First-principles data

formula  space group  theory  volume [Å³ per atom]  expt.
Ba3SrRhO6  R-3c  r²SCAN  16.7  -
tetragonal lanthanum orthotantalate  I41/a  r²SCAN  14.2  LaTaO4 (Cmc21): volume = 13.63 Å³/atom (diffraction)
monoclinic BaTe3O8  C2/c  r²SCAN  15.9  -
tetragonal Rb2FeF4  I4/mmm  r²SCAN+U  17.4  -
monoclinic Li4ZnFeO6  C2  r²SCAN+U  8.5  -
K2EuF5  Pnma  r²SCAN  16.4  -
RaYAgSe3  Cmcm  r²SCAN+rVV10  27.6  -
cubic GdBe13  Fm-3c  r²SCAN  9.5  -
La5MgS8  I-4  r²SCAN  23.6  -
monoclinic La2NiGa  P21/m  r²SCAN  25.6  -
Ba2Pt4InBi3  P-4m2  r²SCAN+rVV10  25.5  -
Sr2In3Ga  Cm  r²SCAN  28.3  -